{"compound": "NdYGaAlO6", "space_group": "P-1, triclinic", "method": "r2SCAN", "enthalpy of formation [eV/atom]": -3.27}
{"compound": "Sr23O22(O2)2", "space_group": "Pmmm", "method": "r2SCAN", "shear modulus [GPa]": 43, "tensile modulus [GPa]": 109}
{"compound": "NdAg7Mn7InF48", "space_group": "P1", "method": "r²SCAN+U", "mean atomic volume [Å³/atom]": 13.1}
{"compound": "BaSi3O7", "space_group": "P2_1/c, monoclinic", "system": "H(i)", "method": "derived from the study of a defect (r²SCAN, against HSE06's band edges), and from the study of self-trapping (r²SCAN, with the carrier's self-interaction removed)", "ΔE for replacing h⁺ with H⁺ [eV]": -1.43}
{"compound": "Zr3Hg2N2", "space_group": "R-3m, rhombohedral", "method": "r2SCAN", "shear modulus [GPa]": 54, "tensile modulus [GPa]": 143}
{"compound": "Zr2CN", "space_group": "R-3m, rhombohedral", "method": "PBEsol", "magnetization M [Bohr magnetons per atom]": 0.00}
{"compound": "CsHf2B6", "space_group": "Pbcm, orthorhombic", "method": "r2SCAN", "magnetization M [Bohr magnetons per atom]": 0.00}
{"compound": "MgAl2SnN4", "space_group": "Pc, monoclinic", "system": "C(N)", "method": "r²SCAN+rVV10, against HSE06's band edges", "donor ionization energy [eV]": 2.84, "E_A − E_V of the dopant [eV]": 2.06, "deepest defect energy level (above the VBM or below the CBM, whichever is closer) [eV]": 1.46}
{"compound": "Ge2Si", "space_group": "Imma, orthorhombic", "method": "the study of doping limits (r²SCAN, against HSE06's band edges)", "n-type doping limit below the conduction band minimum [eV]": -0.57, "E_pin(p-type) − E_VBM [eV]": -1.66}
{"compound": "Pd6AsS", "space_group": "C2, monoclinic", "system": "(1 0 1) face", "method": "RPBE", "RPBE ΔE_ads(*H) [eV]": -0.09}
{"compound": "TiNbN2", "space_group": "C2/m, monoclinic", "method": "r2SCAN", "mean atomic volume [Å³/atom]": 10.1}
{"compound": "SrZn4", "space_group": "I4/mmm, tetragonal", "method": "r2SCAN", "shear modulus [GPa]": 24, "tensile modulus [GPa]": 63}
{"compound": "Ni3CdB2", "space_group": "C2/m", "method": "r2SCAN", "mass density [g/cm^3]": 8.47, "formation energy ΔE_cp relative to the most competing phases [meV/atom]": 51, "cohesive energy per atom [eV/atom]": 4.75, "D(E_F) [per eV per atom]": 0.37}
{"compound": "GdCu8Mg3AlSi3Te4Se12", "space_group": "Pm, monoclinic", "method": "r2SCAN", "mean atomic volume [Å³/atom]": 23.4}
{"compound": "ZrTa2C3", "space_group": "Fddd, orthorhombic", "method": "r2SCAN", "shear modulus [GPa]": 217, "tensile modulus [GPa]": 526}
{"compound": "YHf2ZrN4", "space_group": "P6_3/mmc, hexagonal", "system": "(10-12) face", "method": "r2SCAN", "γ_surf [J/m²]": 2.02}
{"compound": "MoZnGa2Al12Sb16", "space_group": "I-42m", "method": "HSE06", "calculated E_gap [eV]": 0.80}
{"compound": "Ba3Ca2CuV3O13", "space_group": "P6_3/m, hexagonal", "method": "r2SCAN", "mean atomic volume [Å³/atom]": 15.7}
{"compound": "Mg2ZnB30C6N24", "space_group": "P-3, trigonal", "method": "r2SCAN", "magnetization M [Bohr magnetons per atom]": 0.00}
{"compound": "kusachiite (Bi2CuO4)", "method": "r²SCAN+U+rVV10", "magnetization M [Bohr magnetons per atom]": 0.00}
{"compound": "Cs4Sn2Te7", "space_group": "C2", "method": "HSE06", "calculated E_gap [eV]": 1.75}
{"compound": "CsCl-type MgRh", "method": "r2SCAN", "mean atomic volume [Å³/atom]": 14.8, "experimental value": "volume = 14.88 Å³/atom (diffraction)"}
{"compound": "Ti2AlN", "space_group": "P6_3/mmc, hexagonal", "method": "r2SCAN", "magnetization M [Bohr magnetons per atom]": 0.00}
{"compound": "Sr2NbO4", "space_group": "I4/mmm, tetragonal", "method": "r²SCAN+rVV10", "largest atomic magnetic moment [μ_B]": 0.31, "μ_0M_s [T]": 0.00, "absolute DOS spin polarization at E_F [%]": 0.00, "ferromagnetic stabilization energy relative to the lowest competing magnetic order [meV per magnetic atom]": -8}